DFT results

revTPSS run on MnZn3 (P-6m2) (remark: not the ground state; doubtful: it includes the strain energy of another functional's geometry) finished: formation energy = 0.04 eV/atom
PBEsol run on fluorite-type tin dioxide (Fm-3m, cubic) finished: density = 7.581 g/cm³; vs measured: SnO2 (tetragonal, P42/mnm): density 6.85 g/cm³ (298 K)
SCAN run on GeBi2Te4, freestanding sheet finished: electron affinity = 4.15 eV
PBE run on wurtzite GaN (P63mc), +3% biaxial strain in the (0001) plane, other dimensions held (remark: doubtful) finished: mean electronic relative permittivity = 6.509, long-wavelength refractive index (mean over directions) = 2.551; vs measured: unstrained GaN (P63mc): electronic permittivity 5.35; unstrained GaN (wurtzite, P63mc): refractive index 2.4 (at 555 nm, 300 K)
optB86b-vdW run on Ru2Co (Fmmm, orthorhombic) finished: density of states within about 0.2 eV of the Fermi level = 1.628 states/eV per atom, mean Fermi velocity = 3.345 10⁵ m/s, spin polarisation near the Fermi level = -13.66 %, largest spin moment on one atom = 1.587 μB
PBEsol run on Ta2VC3 (Immm, orthorhombic) finished: density of states within about 0.2 eV of the Fermi level = 0.422 states/eV per atom
PBEsol run on ZrSSe, freestanding sheet (remark: doubtful) finished: ionization energy = 5.75 eV
GW (G0W0 from PBEsol) run on ZrTiO4 (Cmmm) finished: theoretical band gap = 3.49 eV; vs measured: ZrTiO4 (alloy, Pbcn): band gap 3.65 eV (diffuse reflectance at room temperature)
PET-OMat-S (machine-learned potential) run on RbLaS2 (R-3m, rhombohedral), +1% biaxial strain in the (0001) plane finished: volume = 31.5 Å³/atom; vs measured: unstrained RbLaS2 (R-3m): volume 30.54 Å³/atom (293 K, diffraction)
GW (G0W0 from PBE) run on ZnO (P42/mnm) finished: theoretical band gap = 1.80 eV; vs measured: ZnO (P63mc): band gap 3.37 eV (powder, 10 K, photoluminescence)
MACE-MPA-0 (machine-learned potential) run on iron (Fe) (Fm-3m, cubic) finished: bulk modulus = 64 GPa; vs measured: Fe (Im-3m): bulk modulus 170 GPa (isothermal)
PBE run on 10H-ZnS (P63mc) finished: theoretical smallest direct gap = 2.249 eV; vs measured: ZnS (sphalerite, F-43m): band gap 3.6 eV
LDA run on CrTiCN (Pmmm, orthorhombic), +4.5% shear strain between [010] and [001] finished: net magnetic moment = 0.00 μB/atom
HSE06@PBE run on ordered Ga0.5Al0.5N (Cm, monoclinic) finished: theoretical band gap = 4.24 eV
PBE+U run on Pb2HfTiO6 (R3m, rhombohedral) finished: volume = 13.7 Å³/atom
r2SCAN run on Ti3V2N5 (R-3m, rhombohedral), at 10 GPa finished: volume = 8.9 Å³/atom
LAK run on CrFeCuGa (P4mm, tetragonal) finished: density of states within about 0.4 eV of the Fermi level = 0.509 states/eV per atom, largest spin moment on one atom = 3.657 μB
PET-OMat-S (machine-learned potential) run on TaWB4 (P-6m2, hexagonal) finished: formation energy = -0.46 eV/atom
PBE run on TaNb2C3 (Immm, orthorhombic), +1.5% biaxial strain in the (001) plane finished: longest distance from Ta to its first shell of neighbours = 2.271 Å, strain normal to the (001) plane = -0.840 %
PET-OMat-S (machine-learned potential) run on Li3LaBi2 (P-3m1, trigonal), -1% biaxial strain in the (0001) plane finished: lowest optical phonon at the zone centre (negative if imaginary) = 62.52 cm⁻¹
r2SCAN run on LuBa2Cu3O6 (P4/mmm, tetragonal), +1.6% uniaxial strain along [001] finished: volume = 14.7 Å³/atom; vs measured: unstrained LuBa2Cu3O6 (P4/mmm): volume 14.55 Å³/atom (diffraction)
PET-MAD-S 1.6 (machine-learned potential) run on Nb2WMo2 (C2/m, monoclinic), +2.4% uniaxial strain along [010] finished: volume = 16.8 Å³/atom
PBE run on monoclinic InGaO3 (C2/m, monoclinic), at 2.5 GPa finished: longest distance from O to its first shell of neighbours = 1.887 Å, change in volume = -1.848 %
PBEsol run on Mg3Zn3Ga4N8 (C2, monoclinic) finished: mean electron effective mass = 0.13 m_e